Crystal  Space group  System  Method  Remark  Result  experiment
ZnPd3O7  R-3  -  PBE0  -  V/N 11.8 Å³/atom  -
Ta₉Fe₂₁Al₁₀  P4/m  double counting: fixed, bands: r2scan, kelvin: 600  r2SCAN+DMFT at 600 K with a fixed double counting  -  relative change in resistivity for a tenfold reduction in the assumed scattering rate 1 %; DMFT power factor in the paramagnetic state at 600 K 4.2 μW/(cm K²); electronic thermal conductivity κ_e in the paramagnetic state at 600 K from DMFT 0.6 W/m-K  -
TlBi  P6₃/mmc  -  DFT-LDA  -  density ρ 11.89 g/cm³; decomposition energy ΔE_d (compound minus competing phases) 49 meV/atom; density of states at the Fermi level 0.47 per eV per atom  -
TiNbV₃Mo  R3m  -  GGA-PBEsol  -  formation enthalpy -0.04 eV/atom  -
Tl2AlTi(AsO4)3  P213  -  r²SCAN  -  density ρ 5.78 g/cm³; decomposition energy ΔE_d (compound minus competing phases) 6 meV/atom; cohesive energy 4.76 eV/atom  -
NaLiPbSnBi₆  P2₁/m  -  r2SCAN+rVV10  -  density ρ 8.66 g/cm³; decomposition energy ΔE_d (compound minus competing phases) 58 meV/atom; cohesive energy 2.56 eV/atom; density of states at the Fermi level 0.25 per eV per atom  -
YMoB₄  Pbam  -  HSE  -  magnetization M 0.00 Bohr magnetons per atom  -
LuZnHfN₃  R3m  -  r2SCAN+rVV10  -  density ρ 10.31 g/cm³; decomposition energy ΔE_d (compound minus competing phases) -16 meV/atom; cohesive energy 6.11 eV/atom  -
ordered In₀.₅Al₀.₅P  P-42c  -  TASK  -  theoretical E_g^dir − E_g (TASK) 0.00 eV  -
Cs₂MnO₂  Ibam  -  r2SCAN+U  -  magnetization M 0.00 Bohr magnetons per atom  -
TlBa₂O₄  I4/mmm  -  r²SCAN  -  formation enthalpy -1.92 eV/atom  -
HfTiAlB6  P-6m2  -  r2SCAN+rVV10  -  V/N 8.9 Å³/atom  -
orthorhombic BiNbO₄  -  -  r²SCAN  -  V/N 14.0 Å³/atom  volume 13.83 Å³/atom (diffraction)
double perovskite Sr₂AlNbO₆  -  -  HSE  -  theoretical direct band gap 4.52 eV  -
NaGaSb4  C2  -  r2SCAN+rVV10  -  V/N 30.0 Å³/atom  -
(010)-oriented Si₂Te₃ surface  Cm  -  r²SCAN  -  γ_surf 0.38 J/m2  -
Li₃MgHf₁₂N₁₆  Amm2  -  r²SCAN  -  polarization-dependent reflectance difference (633 nm) 8 points; average interband ε_2 from 800 to 2500 nm 9.2; ⟨σ_abs⟩/V over the 700–1350 nm band for a small sphere in H₂O 13.2 μm² per μm³; ⟨σ_abs⟩/V over the 400–700 nm band for a small sphere in H₂O 26.0 μm² per μm³  -
In₄Se₅  P-3m1  -  r²SCAN  -  density ρ 6.08 g/cm³; decomposition energy ΔE_d (compound minus competing phases) 61 meV/atom; cohesive energy 3.10 eV/atom; density of states at the Fermi level 0.22 per eV per atom  -
In₃Se₄  R-3m  -  r²SCAN  -  V/N 26.1 Å³/atom  -
epsilon-Ag3Sn  Pmmn  -  r2SCAN+rVV10  -  density ρ 9.95 g/cm³; decomposition energy ΔE_d (compound minus competing phases) -1 meV/atom; cohesive energy 3.24 eV/atom; density of states at the Fermi level 0.26 per eV per atom  density 9.93 g/cm³ (Cu3Ti type (oP8))
LiVS₂  R3m  temperature: 300  Boltzmann equation in the hybrid HSE06  -  average phonon linewidth-to-frequency ratio at 300 K from the Boltzmann transport equation with HSE06 2.29 %; coherence (tunnelling) conductivity normalised to total κ_L at 300 K (HSE06 + BTE) 2.42 %  -
K₅(O₂)Br₃  P4/mmm  -  r2SCAN+rVV10  -  G 11 GPa; elastic modulus (E) 28 GPa  -
ordered LiAs₀.₅P₀.₅  P2₁/c  -  r²SCAN  -  density ρ 2.94 g/cm³; decomposition energy ΔE_d (compound minus competing phases) 21 meV/atom; cohesive energy 2.93 eV/atom  -
(001)-oriented MnNi₄Be₃ surface  P4/mmm  -  r²SCAN  -  γ_surf 2.62 J/m2  -
Ti₂InN  R-3m  -  r²SCAN  -  formation enthalpy -1.18 eV/atom  -
Ca₂YC₆  C2/m  -  r²SCAN  -  polarization-dependent reflectance difference (633 nm) 32 points; average interband ε_2 from 800 to 2500 nm 6.6; ⟨σ_abs⟩/V over the 700–1350 nm band for a small sphere in H₂O 30.1 μm² per μm³; ⟨σ_abs⟩/V over the 400–700 nm band for a small sphere in H₂O 12.1 μm² per μm³  -
Zn2Sn2Sb3As  C2  -  r2SCAN+rVV10  -  lattice thermal conductivity κ_a at 300 K from r2SCAN BTE calculations 11.05 W/m-K; component of the lattice thermal conductivity tensor along b at 300 K (DFT-r2SCAN, BTE) 10.99 W/m-K; κ_L,c(300 K) from DFT (r2SCAN) + phonon BTE 10.90 W/m-K; κ-weighted median phonon MFP (r2SCAN, BTE, 300 K) 202.3 nm; isotope-pure κ_ph at T = 300 K, averaged over directions (BTE, r2SCAN) 11.17 W/m-K; 4ph scattering rate Γ_4ph normalised by the total rate for heat-carrying modes at 300 K (BTE with r2SCAN force constants) 11.9 %  -
Ti₃NbCu₂  P4mm  -  r²SCAN  -  density ρ 6.53 g/cm³; decomposition energy ΔE_d (compound minus competing phases) 58 meV/atom; cohesive energy 4.75 eV/atom; density of states at the Fermi level 0.88 per eV per atom  -
RhSiSe  P21/c  temperature: 300, grain: 20  Boltzmann equation in r2SCAN+rVV10  -  average lattice thermal conductivity at 300 K from the Boltzmann transport equation with r2SCAN 23.99 W/m-K; lattice thermal conductivity along the least conductive direction at 300 K (BTE, r2SCAN) 21.09 W/m-K; max/min LTC anisotropy at 300 K (DFT-r2SCAN + BTE) 1.33; average phonon linewidth-to-frequency ratio at 300 K from the Boltzmann transport equation with r2SCAN 0.36 %; relative coherence contribution to the lattice thermal conductivity at 300 K (BTE, r2SCAN) 0.47 %; average lattice thermal conductivity at 300 K for a grain size of 20 nm (r2SCAN+rVV10) 5.38 W/m-K  -
stannite-type Cu₂ZnGeS₄  -  -  strained cells' levels (r2SCAN, without spin-orbit coupling)  -  deformation potential constant for holes 1.7 eV  -
AlCr₁₂Rh₇O₄₈  P1  -  r2SCAN+U with independent particles and r2SCAN+U's gap, where absorption reaches 1 per μm  by direct transitions alone, 0.14 eV above the indirect gap  optical absorption edge taken at α = 1 μm⁻¹ 1.11 eV  -
ScRe₂  P6₃/mmc  -  r²SCAN  -  magnetization M 0.00 Bohr magnetons per atom  -